DFT results

Pb2Zn2Se3Te (C2) by MACE-MPA-0 (machine-learned potential) -> cell volume per atom 32.2 Å3/atom
AuCuHgSiS4 (I-4, no. 82) by LDA -> cell volume per atom 19.6 Å3/atom
CdSe (Fm-3m) by GGA-PBEsol -> cell volume per atom 22.3 Å3/atom; vs measured: CdSe (P63mc): volume = 28.05 Å³/atom (diffraction)
BaCaPI (R3m, no. 160) by AM05 -> cell volume per atom 33.8 Å3/atom
intermetallic LiTiZnGa (Pmmm, no. 47) by r²SCAN -> cell volume per atom 15.0 Å3/atom
27R-carborundum, -0.8% biaxial strain in the (0001) plane by r²SCAN -> cell volume per atom 10.2 Å3/atom; vs measured: unstrained SiC (27-layer polytype, R3m): volume = 10.34 Å³/atom (diffraction)
tungsten cobalt germanide (WCoGe) (P6_3mc, no. 186) by optB86b-vdW -> cell volume per atom 13.6 Å3/atom
SnSi6C (P3m1, no. 156), at 10 GPa by PET-MAD-S 1.6 (machine-learned potential) -> cell volume per atom 17.4 Å3/atom
trigonal BaSi2 (P-3m1), -0.75% biaxial strain in the (0001) plane by PET-OMAD-S (machine-learned potential) -> cell volume per atom 24.4 Å3/atom; vs measured: unstrained BaSi2 (P-3m1): volume = 25.20 Å³/atom (diffraction)
Ba3Cd3SbAs2H3 (R3, no. 146) by r²SCAN -> cell volume per atom 24.2 Å3/atom
In4AlPAs4 (Imm2), +2% uniaxial strain along [100] by SOGGA11 -> cell volume per atom 27.2 Å3/atom
SnTiSe2Te2 (P3m1, no. 156) by r²SCAN+D3(BJ) -> cell volume per atom 27.2 Å3/atom
NaPS (P21/m) by optPBE-vdW -> cell volume per atom 22.7 Å3/atom
intermetallic IrPdCuGa (F-43m, no. 216), +2% biaxial strain in the (001) plane by GGA-PBEsol -> cell volume per atom 13.5 Å3/atom
CdSb2S4 (C2/m, no. 12) by HSE06+D3(BJ) -> cell volume per atom 23.2 Å3/atom
intermetallic Ti2NbMo5 (C2/m, no. 12) by HSE06 -> cell volume per atom 15.7 Å3/atom
Pt (platinum) by r²SCAN -> cell volume per atom 15.3 Å3/atom; vs measured: volume = 15.09 Å³/atom (diffraction)
intermetallic SrBaAl2 (Amm2, no. 38) by GGA-PBEsol -> cell volume per atom 34.6 Å3/atom
Ge2W (I4/mmm, no. 139) by HISS -> cell volume per atom 14.7 Å3/atom
intermetallic RhPd3 (I4/mmm, no. 139) by MACE-MPA-0 (machine-learned potential) -> cell volume per atom 15.1 Å3/atom
FeSi-type ruthenium monosilicide, -1% uniaxial strain along [110] by SOGGA11 -> cell volume per atom 13.4 Å3/atom
intermetallic RhNi3 (I4/mmm, no. 139) by GGA-PBEsol -> cell volume per atom 11.3 Å3/atom
Mg2LiGaS4 (I-42m) by LDA -> cell volume per atom 20.9 Å3/atom
PtLiZn (I4mm) by HISS -> cell volume per atom 13.3 Å3/atom
rock-salt SnS (Fm-3m) by r²SCAN -> cell volume per atom 24.5 Å3/atom; vs measured: volume = 24.39 Å³/atom (diffraction)
titanium hafnium nitride (Ti5HfN6) (P-3m1, no. 164) by SevenNet-l3i5 (machine-learned potential) -> cell volume per atom 10.0 Å3/atom
intermetallic TiAuAl (F-43m, no. 216) by LDA -> cell volume per atom 17.9 Å3/atom
niobium molybdenum boride (NbMoB2) (Pmc2_1, no. 26) by LDA -> cell volume per atom 10.5 Å3/atom
C40 tungsten silicide, +1.6% uniaxial strain along [11-20] by SCAN -> cell volume per atom 13.3 Å3/atom; vs measured: unstrained WSi2 (I4/mmm): volume = 13.48 Å³/atom (diffraction)
intermetallic LaAuGa6 (P4/mmm, no. 123) by GGA-PBEsol -> cell volume per atom 19.3 Å3/atom
intermetallic BaPdCdGa (R3m, no. 160), -2% uniaxial strain along [0001] by vdW-DF3-opt2 -> cell volume per atom 25.8 Å3/atom
hafnium tin oxide (HfSnO4) (Pmn2_1, no. 31) by MACE-MPA-0 (machine-learned potential) -> cell volume per atom 10.6 Å3/atom